First-principles data

rev-vdW-DF2 predicts that SnAs4Se7 [P-3m1, no. 164] (under uniaxial strain of -1.2% in the [11-20] direction) has an average volume per atom of 23.5 Å³ per atom.
HSE06 predicts that ordered SrCd0.5Zn0.5OTe [P3m1, no. 156] has an average volume per atom of 24.8 Å³ per atom.
r2SCAN gives RhC6N6H3 [P-31m, no. 162] ((0001) in-plane biaxial strain of -1.2%) an average volume per atom of 13.5 Å³ per atom.
Experimentally, TiNBr (Pmmn) has a volume of 18.26 Å³/atom (diffraction). rev-vdW-DF2 predicts that TiNBr [R-3m, no. 166] has an average volume per atom of 16.2 Å³ per atom.
MACE-MPA-0 (machine-learned potential) gives NbO2 [I4_1/a, no. 88] an average volume per atom of 12.2 Å³ per atom.
SevenNet-l3i5 (machine-learned potential) predicts that V2NiAl2B2 [Cmmm, no. 65] has an average volume per atom of 10.8 Å³ per atom.
WC predicts that Au2HgSiSe4 [I-42m] has an average volume per atom of 25.3 Å³ per atom.
HISS gives RuCoNi2Si8 [R-3m] (at 12 GPa) an average volume per atom of 12.3 Å³ per atom.
As measured, Bi2Te3 (R-3m) at ambient pressure has a volume of 33.87 Å³/atom (diffraction). PBEsol predicts that Bi2Te3 [R-3m, no. 166] (under 3 GPa) has an average volume per atom of 30.6 Å³ per atom.
BEEF-vdW predicts that ScPdGa [P-62m, no. 189] has an average volume per atom of 17.7 Å³ per atom.
PBEsol predicts that Ge4Sn2SeTe5 [P3m1, no. 156] has an average volume per atom of 27.0 Å³ per atom.
SOGGA predicts that ordered Cs0.5Rb0.5CuSb0.5P0.5 [P-3m1, no. 164] has an average volume per atom of 27.9 Å³ per atom.
rev-vdW-DF2 gives ZrPt4S7Se3 [P3m1, no. 156] an average volume per atom of 19.6 Å³ per atom.
When unstrained NpCl3 (P63/m) is measured, the volume is 25.36 Å³/atom (diffraction). MACE-MPA-0 (machine-learned potential) gives NpCl3 [P6_3/m, no. 176] (under uniaxial strain of +1% in the [0001] direction) an average volume per atom of 26.0 Å³ per atom.
MACE-MPA-0 (machine-learned potential) gives YScSe2O6F2 [Pm, no. 6] ((010) in-plane biaxial strain of -0.8%) an average volume per atom of 16.0 Å³ per atom.
PBEsol gives LaPtIn4Ga2 [P4/mmm, no. 123] ((001) in-plane biaxial strain of +1.5%) an average volume per atom of 22.7 Å³ per atom.
MS0 predicts that ZrPd2Cu [I4/mmm, no. 139] has an average volume per atom of 15.3 Å³ per atom.
In the lab, BiVO4 (Pbcn) shows a volume of 13.46 Å³/atom (diffraction). r2SCAN predicts that tetragonal scheelite BiVO4 [I41/a] has an average volume per atom of 12.7 Å³ per atom.
HISS predicts that RuPd4CoSi3 [Amm2, no. 38] has an average volume per atom of 13.2 Å³ per atom.
Experimentally, MgGeO3 (C2/c) has a volume of 10.88 Å³/atom (293 K, diffraction). PBEsol predicts that MgGeO3 [R32] has an average volume per atom of 9.7 Å³ per atom.
HSE12s predicts that SrPdCuZn [R3m] has an average volume per atom of 22.1 Å³ per atom.
vdW-DF3-opt1 gives Pt3SSe5 [P31m, no. 157] (under uniaxial strain of +1% in the [11-20] direction) an average volume per atom of 19.8 Å³ per atom.
PBEsol predicts that Cu5SnSi [P4/mmm, no. 123] has an average volume per atom of 13.7 Å³ per atom.
r2SCAN-L predicts that ordered Sn0.5Ge0.5Se0.5Te0.5 [Pmmm, no. 47] (under 4 GPa) has an average volume per atom of 25.7 Å³ per atom.